{"compound": "SbFeO3", "space_group": "R3m", "system": "+4.5% uniaxial strain along [1-100]", "method": "PBE+U", "max. atomic spin moment m_s [Bohr magnetons]": 4.244}
{"compound": "orthorhombic CaVO3", "method": "r2SCAN meta-GGA", "max. atomic spin moment m_s [Bohr magnetons]": 0.940}
{"compound": "Ni3Zn5O8", "space_group": "#156", "method": "PBE+U", "max. atomic spin moment m_s [Bohr magnetons]": 1.800}
{"compound": "Mg2PrCu9", "space_group": "#194", "method": "DFT-LDA", "max. atomic spin moment m_s [Bohr magnetons]": 1.894}
{"compound": "Sr2TiMnO6", "space_group": "Fm-3m", "method": "PBEsol+U", "remark": "not the ground state", "max. atomic spin moment m_s [Bohr magnetons]": 2.905}
{"compound": "NiO (nickelous oxide)", "space_group": "#166", "method": "DFT-LDA", "max. atomic spin moment m_s [Bohr magnetons]": 1.257, "observed": "ordered moment 2 μB (rhombohedral, for Ni, neutron diffraction)"}
{"compound": "CuCoMnO4", "space_group": "#63", "method": "PBE+U", "max. atomic spin moment m_s [Bohr magnetons]": 3.690}
{"compound": "NaCr3F10", "space_group": "#43", "method": "PBE+U", "max. atomic spin moment m_s [Bohr magnetons]": 2.890}
{"compound": "Eu6AgIn", "space_group": "#187", "method": "r2SCAN meta-GGA", "max. atomic spin moment m_s [Bohr magnetons]": 7.197}
{"compound": "LiPVO4", "space_group": "Cmcm", "method": "r2SCAN meta-GGA", "max. atomic spin moment m_s [Bohr magnetons]": 2.630}
{"compound": "Ca2CoSi2O7", "space_group": "P-421m", "system": "spins ferromagnetic", "method": "GGA-PBE", "max. atomic spin moment m_s [Bohr magnetons]": 2.385, "observed": "Ca2CoSi2O7 (melilite (averaged tetragonal structure), P-421m): ordered moment 3.1 μB (single crystal, for Co, 2 K, single-crystal neutron diffraction)"}
{"compound": "Cu2Fe4V6O17", "space_group": "#8", "method": "PBE+U", "max. atomic spin moment m_s [Bohr magnetons]": 3.700}
{"compound": "MnSbS3", "space_group": "#148", "method": "vdW-DF-C09", "max. atomic spin moment m_s [Bohr magnetons]": 2.610}
{"compound": "HfVO4", "space_group": "#109", "method": "HSE06 hybrid DFT", "max. atomic spin moment m_s [Bohr magnetons]": 0.814}
{"compound": "MnGeS2", "space_group": "C2/m", "system": "-0.5% biaxial strain in the (001) plane", "method": "WC", "max. atomic spin moment m_s [Bohr magnetons]": 4.126}
{"compound": "Cs4V2S5", "space_group": "#8", "method": "GGA-PBEsol", "max. atomic spin moment m_s [Bohr magnetons]": 1.421}
{"compound": "Y4Fe2CoIn16", "space_group": "#123", "method": "GGA-PBE", "max. atomic spin moment m_s [Bohr magnetons]": 1.980}
{"compound": "NaRh3Mn2O8", "space_group": "#160", "method": "PBE+U", "max. atomic spin moment m_s [Bohr magnetons]": 4.560}
{"compound": "Fe3Mn2Si3", "space_group": "#72", "method": "GGA-PBE", "max. atomic spin moment m_s [Bohr magnetons]": 2.100}
{"compound": "ScNi4Sb2", "space_group": "P42/mnm", "method": "GGA-PBE", "max. atomic spin moment m_s [Bohr magnetons]": 0.000}
{"compound": "ZrFeH2", "space_group": "#65", "method": "GGA-PBEsol", "remark": "doubtful", "max. atomic spin moment m_s [Bohr magnetons]": 0.461}
{"compound": "Pb2FeMoO6", "space_group": "#12", "method": "PBE+U", "max. atomic spin moment m_s [Bohr magnetons]": 4.300}
{"compound": "YW2Fe10", "space_group": "#71", "method": "GGA-PBE", "max. atomic spin moment m_s [Bohr magnetons]": 2.480}
{"compound": "Cr3P2O8", "space_group": "P21/c", "method": "PBE+U", "max. atomic spin moment m_s [Bohr magnetons]": 3.770}